First-principles data

VWGeSi$_3$ (#38) by r2SCAN -> mass per unit volume 8.056 g/cm³, average distance from each atom to its closest neighbor 2.576 Å, lattice parameter along the a axis 4.531 Å, cell length b 4.532 Å, lattice parameter c 7.864 Å, V-site bond length averaged over the 10 nearest neighbours 2.610 Å
Al$_2$Ga$_2$In$_3$P$_7$ (#119) by LDA -> cell volume per atom 21.9 Å^3/atom
Ca2Mg4TeS5 (C2/m) by r2SCAN (remark: doubtful) -> average electron effective mass 0.48 mₑ
zincblende BeSe (#216), +0.8% biaxial strain in the (110) plane by r2SCAN -> strain-induced change in total energy 1.200 meV/atom, average in-plane stress (σ$_{xx}$ + σ$_{yy}$)/2 (tensile > 0) 1.445 GPa
CrB-type ScSi, -3% uniaxial strain along [010], other dimensions held by HISS (remark: without LO-TO splitting) -> maximum zone-center phonon frequency (no LO-TO splitting) 432 1/cm
La$_2$AsTe (#166) by PBEsol (remark: without LO-TO splitting) -> maximum zone-center phonon frequency (no LO-TO splitting) 174 1/cm
HgZn$_6$Se$_3$Te$_4$ (#160) by Stillinger-Weber (force field) (remark: without LO-TO splitting) -> maximum zone-center phonon frequency (no LO-TO splitting) 315 1/cm
TlBaLiSb$_2$ (#119) by MACE-MPA-0 (machine-learned potential) (remark: without LO-TO splitting) -> maximum zone-center phonon frequency (no LO-TO splitting) 199 1/cm
PbGeSeTe (#160) by PET-MAD-S 1.6 (machine-learned potential) -> formation energy -0.33 eV atom⁻¹
BeCdSSe (#156) by r²SCAN+D3(BJ) -> cell volume per atom 20.8 Å^3/atom
AgHg2InSe3S (Cm) by PBEsol -> bulk modulus 54 GPa
ZrLi$_2$Na$_2$O$_4$ (#12) by PET-OMat-S (machine-learned potential) -> lowest zone-centre optic mode frequency (negative when imaginary) 141.2 1/cm, isotropic average of the lattice thermal conductivity tensor at 300 K 7.367 W/(m K), direction-averaged lattice contribution to the thermal conductivity at 300 K with every element isotopically pure 7.426 W/(m K)
ScGaK$_2$O$_4$ (#10) by PBEsol (remark: without LO-TO splitting) -> maximum zone-center phonon frequency (no LO-TO splitting) 552 1/cm
ZrMoSe4 (Pmmn) by rVV10 -> bulk modulus 44 GPa
FeMoV$_2$ (#216) by r2SCAN (remark: doubtful) -> calculated bandgap energy 0.00 eV
Ti2C (Fd-3m) by rMS-RPBEl -> cell volume per atom 13.4 Å^3/atom
W$_2$TiC$_2$ (#71) by LDA -> formation energy -0.38 eV atom⁻¹
MnTi$_3$Nb$_2$ (#166) by PBEsol (remark: without LO-TO splitting) -> maximum zone-center phonon frequency (no LO-TO splitting) 361 1/cm
3R-WS2 (R3m), -2.4% uniaxial strain along [1-100] by r²SCAN+D3(BJ) (remark: without LO-TO splitting) -> maximum zone-center phonon frequency (no LO-TO splitting) 444 1/cm [lab value: WS2 (P63/mmc): highest zone-centre phonon 438 cm⁻¹ (at 300 K, by infrared reflectance, on a pressed pellet)]
In7PAs6 (R3m) by LDA (remark: doubtful: it includes the strain energy of another functional's geometry) -> formation energy -0.19 eV atom⁻¹
CuRuHf$_2$ (#225) by r2SCAN -> cell volume per atom 16.9 Å^3/atom
YScGeO5 (C2/c) by HSE06 -> calculated bandgap energy 5.35 eV
WMoNaCs$_3$O$_8$ (#156), +0.5% biaxial strain in the (0001) plane by RS-DDH -> calculated E$_g$ (direct) 7.971 eV
NbMoCr2C2 (P4mm) by rVV10 -> N(E) within ~0.4 eV of E$_F$ 0.674 states/eV per atom